First-principles data

| Crystal | Symmetry | System | Functional | Remark | Magnetization M [μB per atom] | experiment |
|---|---|---|---|---|---|---|
| trigonal Re₃S₃Se₂Te | P3m1 | - | rev-vdW-DF2 | - | 0.06 | - |
| orthorhombic NiPt | Amm2 | - | TASK | - | 0.65 | Ni0.5Pt0.5 (alloy, Fm-3m): saturation moment per atom 0.22 μB (average moment per atom) |
| cubic TiAg | Pm-3m | - | PBEsol | - | 0.48 | - |
| tetragonal Cu₂CoSiTe₄ | I-42m | - | WC | not the ground state | 0.31 | - |
| HfV2SSe5 | P3m1 | on the lattice of HfZr2SSe5 | HSE12 | - | 0.25 | - |
| cubic CoLi₇ | Fm-3m | - | r2SCAN | not the ground state | 0.21 | - |
| tetragonal BaLaFeTaO₆ | I-4 | - | r2SCAN | - | 0.40 | - |
| cubic Mn₄CoCu₇Al₄ | P-43m | - | r2SCAN | - | 1.01 | - |
| Pu2Co | P-62m | - | PBEsol+SOC | - | 3.05 | - |
| Fe5Sn2Si | Cmmm | - | HSE06 | not the ground state; doubtful: the run may have ended in a false, metastable or unconverged electronic or spin state | 1.15 | - |
| orthorhombic Hf₂FeGe | Cmcm | - | HSE06 | - | 0.24 | - |
| tetragonal MnCo₃Ga₄ | P4/mmm | - | r2SCAN | - | 0.33 | - |
| orthorhombic FeBi₂O₆ | Pnnm | under 10 GPa pressure | PBEsol | - | 0.15 | - |
| orthorhombic Co₂PtSiGe | Amm2 | under 6 GPa pressure | AM05 | - | 0.00 | - |
| Sc2Mn4SiGeC2 | Amm2 | +2.25% shear strain between [100] and [001] | LDA | - | 0.56 | - |
| MoFe3B4 | Pm | - | r2SCAN | - | 0.90 | - |
| Fe2Rh5Pt | I4/mmm | - | r2SCAN | - | 1.04 | - |
| trigonal NaFeO₆I | P312 | under 5 GPa pressure | HSE06 | - | 0.22 | - |
| L12 Fe₃Ge | - | (001) biaxial strain, ε = +3% | LDA | - | 1.58 | unstrained Fe3Ge (cubic, Pm-3m): saturation moment per atom 1.65 μB |
| tetragonal Fe₄Ni₅ | I4/mmm | - | r²SCAN+rVV10 | - | 1.71 | - |
| cubic WCo₃ | Pm-3n | ↑↓↑↓ spin stacking of (111) planes | AM05 | - | 0.00 | - |
| tetragonal MnFe₃Ni₁₂ | P4/mmm | - | PBEsol | - | 1.20 | - |
| trigonal KLaFeCl₆ | P312 | same cell size and shape as KYFeCl₆ | r2SCAN | - | 0.44 | - |
| rhombohedral TaWCo₃Cu | R3m | - | LDA | doubtful: the result may owe much to the strain of another method's geometry | 0.13 | - |
| rhombohedral CoIr₂Pd₃ | R32 | same cell size and shape as CoNi₂Pd₃ | r2SCAN | - | 0.56 | - |
| rhombohedral Cu₂Cr₃NbS₈ | R-3m | - | r2SCAN | - | 0.64 | - |
| NpRh2Ge2 | I4/mmm | +1.5% biaxial strain in the (110) plane | HSE06 | - | 0.85 | - |
| tetragonal TaMnGa | I4mm | - | HSE06 | - | 0.71 | - |
| fluorite-type NpH₂ | - | (001) biaxial strain, ε = +1.6% | r2SCAN | not the ground state | 1.24 | - |
| tetragonal BaMn₂Ge₂ | I4/mmm | ↑↓↑↓ spin stacking of (100) planes | rVV10 | - | 0.00 | - |
| cubic Mn₆NiAl | Pm-3 | - | LDA | - | 1.82 | - |
| CoNiPt2 | P-6m2 | - | LDA | - | 0.82 | - |